Simulation summary

compound & symmetry & case & theory & remark & result & expt. \\
\hline
C-type Y2O3 & - & neutral vacancy on the Y sublattice (site 1 of 2), supercell of 40 atoms & r²SCAN+D3(BJ) & - & M_tot per cell 3 Bohr magnetons; highest spin moment of any atom 0.654 Bohr magnetons & - \\
SrCu2Sb2 & P4/nmm & (110) surface, 4.5 Å film & SevenNet-0 (machine-learned potential) & - & surface energy σ 0.44 J/m² & - \\
Zn3STe2 & I-4m2 & - & PBE & - & Debye temperature ΘD from the average sound velocity 247.3 K & - \\
lead selenide (PbSe) & Cmcm, No. 63 & freestanding sheet, 2-layer stack & rev-vdW-DF2 & - & calculated Eg 1.09 eV & bulk PbSe (phase not stated): band gap 0.26 eV (298 K, direct, at L, optical absorption) \\
ZnGeN2 & R3m, No. 160 & (11-20) surface plane, thickness t = 9.7 Å & HSE06 & - & calculated minimum direct energy gap 1.219 eV & bulk ZnGeN2 (orthorhombic, Pna21): band gap 3.3 eV (direct) \\
C54 TiSi2 & Fddd, No. 70 & (010) surface plane, thickness t = 8.3 Å & PBE & - & surface energy σ 1.86 J/m² & - \\
galena (PbS) & Fm-3m, No. 225 & neutral vacancy on the Pb sublattice, 32-atom supercell, Pb-rich conditions & MACE-MPA-0 (machine-learned potential) & - & formation energy E_f 1.87 eV & - \\
CuPt-ordered In0.5Ga0.5Sb & - & (11-20) surface plane, thickness t = 4.4 Å & PBE & - & valence band maximum below the vacuum level 4.77 eV & - \\
tin oxide (SnO) & Pmn21, No. 31 & - & PBE+D3(BJ) & - & average volume per atom 18.5 Å^3/atom & SnO (P4/nmm): volume 18.13 Å³/atom (296 K, diffraction) \\
beta-Ge3N4 & P63/m, No. 176 & Ga replacing Ge, 1/12 substitution & PET-OMat-S+D3(BJ) (machine-learned potential) & - & substitution energy 0.63 eV & - \\
Co2GeS2Se & P21, No. 4 & (001) surface plane, thickness t = 5.5 Å & PBE & doubtful: it includes the strain energy of another functional's geometry & surface energy σ 0.65 J/m² & - \\
titanium nickel silicide (TiNiSi4) & R-3m, No. 166 & Co replacing Ni, 1/4 substitution & PBEsol & - & N(E) within ~0.4 eV of EF 0.315 states/eV per atom & - \\
NbMoReS6 & Cm & - & r²SCAN+D3(BJ)-ATM & - & harmonic mean of the directional hole effective masses 0.887 m_0; G_Hill 36.04 GPa; Hill Young's modulus EH 88.43 GPa; Poisson's ratio from the Hill-averaged bulk and shear moduli 0.227 & - \\
ordered In0.5Ga0.5Se & - & freestanding sheet & PBEsol & doubtful & valence band maximum below the vacuum level 5.84 eV & - \\
Re2SiGe & P21 & - & PBE & - & separation of the closest pair of atoms 2.418 Å & - \\
TiSiO4 & C2, No. 5 & - & rigid-ion Morse (force field) & - & average volume per atom 20.0 Å^3/atom & - \\
Bi2O2Se & I4/mmm, No. 139 & (101) surface plane, thickness t = 7.4 Å & r2SCAN & - & electron affinity (EA) 2.78 eV & - \\
SnSi3Ge4 & Cm & B substituting for Si (site 2 of 3), 16.7% B & r2SCAN & - & a-axis lattice constant 13.23 Å; b 3.898 Å; unit-cell parameter c 6.861 Å; average nearest-neighbor distance at the 4-coordinate dopant site 2.164 Å; volumetric strain based on volume per atom -5.039 % & - \\
ordered AlAs0.5Sb0.5 & R3m, No. 160 & neutral interstitial H atom, 28 atoms per supercell, pure elements as reference & MACE-MPA-0 (machine-learned potential) & - & formation energy E_f 0.79 eV & - \\
ordered GeS0.5Te0.5 & Cm, No. 8 & (010) surface plane, thickness t = 6.0 Å & r2SCAN & - & valence band maximum below the vacuum level 5.16 eV & - \\
barium platinum germanide (BaPtGe) & P213, No. 198 & (001) surface plane, thickness t = 10.3 Å & PBE & - & average nearest-neighbor distance 2.677 Å; geometric slab thickness excluding atomic radii 8.733 Å; separation of the closest pair of atoms 2.407 Å & - \\
TaMoS2Te2 & P-6m2, No. 187 & W replacing Mo, 1/4 substitution & PBE+D3(BJ) & - & substitution energy 0.18 eV & - \\
ordered LiI0.875Br0.125 & Fmmm, No. 69 & near configuration & HSE06@PBE & - & calculated widest band gap in the vicinity of the Fermi level 5.153 eV; calculated electronic gap between occupied and empty levels 5.153 eV & - \\
RuFe2Ni3 intermetallic & P4/mmm, No. 123 & (110) surface plane, thickness t = 3.5 Å & PBEsol & - & work function 4.82 eV & - \\
1:2 ordered perovskite Ba3MgNb2O9 & - & Ti replacing Nb, with 25% titanium & PBEsol & doubtful: the cells may be in different spin or electronic states, so their differences needn't come from the stated change & M_tot per cell 0.500 Bohr magnetons; highest spin moment of any atom 0.075 Bohr magnetons & - \\
Fe3Co2Pd intermetallic & Cmmm, No. 65 & (100) surface plane, thickness t = 6.0 Å & PBE & - & surface energy σ 1.94 J/m² & - \\
TiO2(B) & C2/m & (001) surface, 6.3 Å film & PBE & - & electron affinity (EA) 4.37 eV & TiO2 (phase not stated): electron affinity 4.1 eV \\
Ga3P2As & P-4m2, No. 115 & neutral P-on-As antisite, supercell of 24 atoms & vdW-DF-cx & - & calculated widest band gap in the vicinity of the Fermi level 1.304 eV; calculated electronic gap between occupied and empty levels 1.304 eV & - \\
barium silver tin sulfide (BaAg2SnS4) & I222, No. 23 & - & PBEsol+D3(BJ) & - & calculated Eg 0.47 eV & band gap 1.77 eV (orthorhombic, single crystal) \\
CdHgSeTe & P3m1 & (11-20) surface, 4.5 Å film & r2SCAN & - & electron affinity (EA) 3.60 eV & - \\
gallium antimonide (GaSb) & - & - & PBE & - & K0 45 GPa & bulk modulus 56.5 GPa \\
IrIn2 intermetallic & Fddd, No. 70 & (010) surface plane, thickness t = 10.0 Å & LDA & - & calculated Eg 0.00 eV & - \\